DFT results

Task: estimate the DFT-LDA result for Zn_Ag (3-fold site) in Ag2BiO3 in Pnn2, no. 34 (1-in-8 replacement) (remark: doubtful: it includes the strain energy of another functional's geometry).
Answer: ΔE_sub -2.29 eV

Q: What does r2SCAN meta-GGA give for Al3PAsSb in C222, no. 21?
A: The lattice constant a is 5.775 Å, the b-axis lattice constant is 17.32 Å and the lattice parameter c is 5.776 Å.

Task: estimate the r2SCAN meta-GGA result for a neutral Sr vacancy (10-fold site) in Sr3Cr2O8 in C2 (26-atom cell).
Answer: largest displacement of a host atom 0.287 Å

Q: What does vdW-DF-cx give for Pb5S2I6 in C2/m, no. 12?
A: The harmonic mean of the directional hole effective masses is 0.740 m_0.

Q: What does DFT (PBEsol) give for Ni5InTe in P4/mmm, no. 123?
A: The mean density of states in a window of roughly ±0.4 eV centred on EF is 0.615 states/eV per atom.

Task: estimate the rVV10+SOC result for a (001) slab of K2TlCl3 in Immm, no. 71 (d_slab = 6.7 Å).
Answer: calculated VBM–CBM gap 3.12 eV

Q: What does PBEsol+SOC give for a (001) slab of spinel MnO2 (d_slab = 4.0 Å) (remark: not the ground state)?
A: The largest single-site spin moment (m_max) is 2.706 Bohr magnetons and the magnitude of the largest atomic orbital magnetic moment is 0.017 Bohr magnetons.

Q: What does HSE06 hybrid DFT give for Sr substituting for Ca (8-fold site) in Ca3RhZn3 in P-1 (1 in 12)?
A: The ΔE_sub is 0.20 eV.

Q: What does WC give for a (110) slab of Ti2Mo2Ru in I4/mmm, no. 139 (d_slab = 8.7 Å) (remark: doubtful: it includes the strain energy of another functional's geometry)?
A: The surface energy γ is 2.74 J m⁻².

Task: estimate the HSE06 hybrid DFT result for Pb_Li (site 1 of 3) in Li2PtO3 in C2/m, no. 12 (1-in-12 replacement).
Answer: calculated widest band gap in the vicinity of the Fermi level 2.279 eV and calculated HOMO-LUMO energy gap ΔEHL 0.000 eV
When undoped Li2PtO3 (C2/m) is measured, the band gap is 2.3 eV (UV-visible reflectance).

Q: What does DFT (PBEsol) give for a (010) slab of In2TiF6 in C2/m, no. 12 (d_slab = 15.0 Å)?
A: The surface energy γ is 0.12 J m⁻².

Q: What does GFN1-xTB (tight binding) give for CuAgZnBr4 in P222, no. 16 (remark: doubtful: it relaxed to a cell whose proportions differ from the given one's by over 8%)?
A: The harmonic mean of the directional hole effective masses is 2.745 m_0, the modulus of rigidity (Hill average) is 6.08 GPa, the Hill-averaged Young's modulus is 16.48 GPa, the maximum zone-centre vibrational frequency of the computational cell is 188.4 cm⁻¹, the excess enthalpy over a mechanical mixture of P-42m Cu2ZnBr4 and P-42m Ag2ZnBr4 is -9.533 meV atom⁻¹ and the isotropic Poisson ratio (VRH) is 0.356.

Q: What does r2SCAN meta-GGA give for a (100) slab of Sc2V3O8 in C2/m, no. 12 (d_slab = 14.9 Å)?
A: The largest single-site spin moment (m_max) is 1.487 Bohr magnetons.

Task: estimate the SevenNet-0 (machine-learned potential) result for a (110) slab of Co6Ni3Cu in Amm2, no. 38 (d_slab = 7.6 Å).
Answer: surface energy γ 2.12 J m⁻²

Q: What does DFT (PBEsol) give for NiAlP in F-43m?
A: The average volume per atom is 13.3 Å³/atom.

Q: What does SevenNet-l3i5 (machine-learned potential) give for Ta2NbMo5 in I4/mmm, no. 139?
A: The stiffness matrix element C44 is 48.32 GPa, the isotropic Poisson ratio (VRH) is 0.404, the longitudinal sound speed in the polycrystalline material is 5.164 km/s, the transverse sound velocity vt of the polycrystalline aggregate is 2.073 km/s and the Debye temperature (elastic) is 273.6 K.

Q: What does MS-B86bl give for a (110) slab of Nb2CN in Cmc2_1, no. 36 (d_slab = 4.1 Å)?
A: The mean density of states in a window of roughly ±0.2 eV centred on EF is 0.605 states/eV per atom.

Task: estimate the MN15 result for Pb_Sc in delafossite ScCuO2 in R-3m, no. 166 (1-in-13 replacement).
Answer: total spin moment ms of the cell 1 Bohr magnetons and largest single-site spin moment (m_max) 0.293 Bohr magnetons

Task: estimate the TASK result for a (001) slab of RbPO3 in P2_1/c, no. 14 (d_slab = 12.0 Å).
Answer: VBM depth below vacuum 6.40 eV

Task: estimate the r2SCAN meta-GGA result for P_N in Sr2RhPtN in P4/mmm, no. 123 (1-in-6 replacement).
Answer: lattice constant a 5.408 Å, lattice parameter c 3.815 Å, ⟨dNN⟩ (dopant site, 2-fold coordination) 2.118 Å and volumetric strain based on volume per atom 4.736 %

Task: estimate the SCAN result for Ga3AlP2As2 in Amm2.
Answer: calculated widest band gap in the vicinity of the Fermi level 1.504 eV and calculated HOMO-LUMO energy gap ΔEHL 1.504 eV

Task: estimate the r²SCAN+SOC result for the (110) surface of Gd2Ge2O7 in C2/m (5.5 Å film).
Answer: largest single-site spin moment (m_max) 6.729 Bohr magnetons and magnitude of the largest atomic orbital magnetic moment 0.005 Bohr magnetons

Task: estimate the r2SCAN meta-GGA result for neutral Vac_Ni (next to 3 Ge) in ordered LaNiGe0.5Si0.5 in P-6m2, no. 187 (24-atom host supercell, chemical potentials taken from the elemental phases).
Answer: formation enthalpy 0.84 eV

Task: estimate the MACE-MPA-0 (machine-learned potential) result for Hf12Ga3SiC8 in C2/m, no. 12 (middle dopant pair).
Answer: pairwise interaction energy ΔE_int (positive = repulsive) -0.190 eV